TaHS<sub>2</sub> in P-62c, #190
functional: r2SCAN+rVV10
energy of formation: -1.0 eV/atom

SiC in P6<sub>3</sub>, #173
functional: r2SCAN
energy of formation: -0.3 eV/atom
expt.: SiC (F-43m): formation enthalpy = -73.1 kJ/mol (give or take 0.033, at 298 K)

Er<sub>5</sub>Rh<sub>2</sub>B<sub>8</sub> in Immm, #71
functional: r2SCAN
energy of formation: -0.7 eV/atom

LuPaO<sub>4</sub> in R-3m, #166
functional: r2SCAN
energy of formation: -4.0 eV/atom

SrCaZr10Bi2N5 in P-4m2
functional: r2SCAN
energy of formation: -1.3 eV/atom

Cu<sub>2</sub>NiSi in P4/nmm, #129
functional: r2SCAN
energy of formation: -0.2 eV/atom

Na<sub>12</sub>(CN<sub>2</sub>)<sub>5</sub> in C2/m, #12
functional: r2SCAN+rVV10
energy of formation: -0.5 eV/atom

Sr4YCuFe3O11 in I4mm
functional: r2SCAN
energy of formation: -2.5 eV/atom

LiNb<sub>8</sub>O<sub>16</sub> in P-1, #2
functional: r2SCANh
energy of formation: -2.7 eV/atom

CoMnS<sub>2</sub> in I-42d, #122
functional: r2SCAN
energy of formation: -0.8 eV/atom

Ba<sub>4</sub>La(BO<sub>3</sub>)<sub>3</sub>Te in C222<sub>1</sub>, #20
functional: r2SCAN+rVV10
energy of formation: -3.0 eV/atom

epsilon-Zn(OH)<sub>2</sub>
functional: r2SCAN
energy of formation: -1.3 eV/atom
expt.: formation enthalpy = -153.66 kcal/mol (rhombic, 298 K)

ScNb<sub>3</sub>S<sub>6</sub> in P6<sub>3</sub>22, #182
functional: r2SCAN
energy of formation: -1.6 eV/atom

RbAu in Pm-3m, #221
functional: r2SCAN+rVV10
energy of formation: -0.3 eV/atom

CaSc<sub>7</sub>In<sub>8</sub>HTe<sub>16</sub> in Cm, #8, spin-unpolarized
functional: r2SCAN+rVV10
energy of formation: -0.9 eV/atom

MgZn<sub>3</sub>O<sub>4</sub> in R3m, #160
functional: r2SCAN+rVV10
energy of formation: -2.0 eV/atom

LiWP in P4/nmm
functional: r2SCAN
energy of formation: -0.4 eV/atom

Nb2C in Pnnm
functional: r2SCAN
energy of formation: -0.6 eV/atom
expt.: Nb2C (phase not stated): formation enthalpy = -195 kJ/mol (298 K)

La4Si2TeS in R-3m
functional: r2SCAN+rVV10
energy of formation: -1.5 eV/atom

NaLa<sub>3</sub>GeS<sub>3</sub> in I4<sub>1</sub>32, #214
functional: r2SCAN
energy of formation: -1.9 eV/atom

Cu<sub>6</sub>Cd<sub>5</sub>PtAl<sub>6</sub>S<sub>18</sub> in Cm, #8
functional: r2SCANh
energy of formation: -0.9 eV/atom

Zn<sub>2</sub>SiO<sub>4</sub>-IV
functional: HSE06
energy of formation: -2.1 eV/atom
expt.: Zn2SiO4 (R-3): formation enthalpy = -1636.7 kJ/mol (298 K)

Sc<sub>7</sub>In<sub>3</sub>S<sub>12</sub> in P2<sub>1</sub>/m, #11
functional: r2SCAN+rVV10
energy of formation: -1.8 eV/atom

BaSrZnTeO<sub>6</sub> in F-43m, #216
functional: r2SCAN+rVV10
energy of formation: -2.3 eV/atom